Simulation summary

[PBEsol] AlB2 (space group P6/mmm), uniaxially strained by +1% along [0001], zero transverse strain: lowest Γ-point phonon frequency excluding acoustic modes (imaginary reported as negative) = 290.1 cm-1
[PBEsol] CaSr3S4 (space group Pm-3m): lowest Γ-point phonon frequency excluding acoustic modes (imaginary reported as negative) = 85.27 cm-1, average high-frequency dielectric constant = 4.940, zero-frequency electronic refractive index (directional average) = 2.223, ne − no = 0.000
[r2SCAN] VO (space group P4/nmm): density of states within about 0.2 eV of the Fermi energy = 0.673 states/eV per atom, average band velocity magnitude at EF = 3.804 10⁵ m/s
[vdW-DF-cx] Bi2GaIn (space group I-42d): computed band gap Eg = 0.00 eV
[HSE06] Ga3AlCr (space group R-3m): enthalpy of formation = 0.05 eV atom⁻¹
[r2SCAN] CdHfO3 (space group Cmcm), on the lattice of CaHfO3 (remark: without LO-TO splitting): highest optical phonon frequency at Γ = 694 cm-1
[HSEsol] Cu3N (space group Pm-3m): computed minimum direct energy gap = 1.534 eV [measured: Cu3N (Pm-3m): smallest direct gap = 2.22 eV (film, deposited at N2 flow ratio 0.7, 5.0 Pa, Tauc plot)]
[PBEsol] Sc4Se3STe2 (space group C2), +2% (010) biaxial strain, out-of-plane dimension fixed (remark: doubtful): average high-frequency dielectric constant = 11.31, zero-frequency electronic refractive index (directional average) = 3.363
[r2SCAN] ZnMnSr2O2S2 (space group Cm): enthalpy of formation = -2.13 eV atom⁻¹
[MACE-MPA-0 (machine-learned potential)] RhIr3Co2Ta2 (space group Fmmm): lowest Γ-point phonon frequency excluding acoustic modes (imaginary reported as negative) = 50.09 cm-1
[AFQMC] ZnSe: average volume per atom = 22.7 Å³ per atom [measured: volume = 22.76 Å³/atom (diffraction)]
[r2SCAN] PtMn (space group P4/mmm), -0.8% uniaxial strain along [001]: average volume per atom = 14.8 Å³ per atom [measured: unstrained PtMn (P4/mmm): volume = 14.66 Å³/atom (diffraction)]
[HSE06] Ga2PN (space group P4/mmm), +2.4% biaxial strain in the (001) plane: density of states within about 0.2 eV of the Fermi energy = 0.374 states/eV per atom, average band velocity magnitude at EF = 5.202 10⁵ m/s, mean in-plane stress (negative in compression) = 5.609 GPa
[HSE06] AlCoTi (space group I4mm): Debye temperature (elastic) = 551.2 K
[PET-MAD-S 1.6 (machine-learned potential)] CaSn2Te3 (space group P-3m1): isotropic shear modulus μ (Hill approximation) = 23.12 GPa, Young's modulus (Voigt–Reuss–Hill average) = 57.90 GPa, elastic tensor component C11 = 66.79 GPa, elastic tensor component C12 = 19.10 GPa, elastic tensor component C13 = 29.91 GPa, elastic tensor component C33 = 58.90 GPa
[HSEsol] SnCdSiO5 (space group C2/c): computed band gap Eg = 4.07 eV
[DD-RSH-CAM] Zn3MgTe4 (space group P-43m), (110) in-plane biaxial strain of -1.5%: computed minimum direct energy gap = 2.706 eV [measured: unstrained Zn3MgTe4 (alloy, F-43m): band gap = 2.4 eV (UV-vis-NIR transmittance)]
[optPBE-vdW] CuTaTi (space group P4/nmm), fixed TiWCu cell: density of states within about 0.2 eV of the Fermi energy = 0.911 states/eV per atom
[vdW-DF-cx] AlInScN3 (space group P3m1) (remark: doubtful): harmonic mean of the directional hole effective masses = 0.688 m_e
[BLYP+D3(BJ)] InNaRb2F6 (space group I4/m) (remark: doubtful): computed band gap Eg = 5.12 eV
[HSEsol] ZrPtCoZn (space group I-4m2): density of states within about 0.2 eV of the Fermi energy = 0.276 states/eV per atom, spin polarisation in the vicinity of the Fermi level = 88.16 %, max. atomic spin moment ms = 1.669 μB
[LAK] CoNiCu2 (space group I-4m2): density of states within about 0.2 eV of the Fermi energy = 0.916 states/eV per atom, average band velocity magnitude at EF = 2.858 10⁵ m/s, spin polarisation in the vicinity of the Fermi level = -69.98 %, max. atomic spin moment ms = 2.015 μB
[HSE06] AlRu2Ta (space group Fm-3m), fixed TaCo2Al cell (remark: without LO-TO splitting): highest optical phonon frequency at Γ = 365 cm-1
[r2SCAN] W2Pd2TiHf (space group Imm2), +0.75% axial strain in the [010] direction: average volume per atom = 17.1 Å³ per atom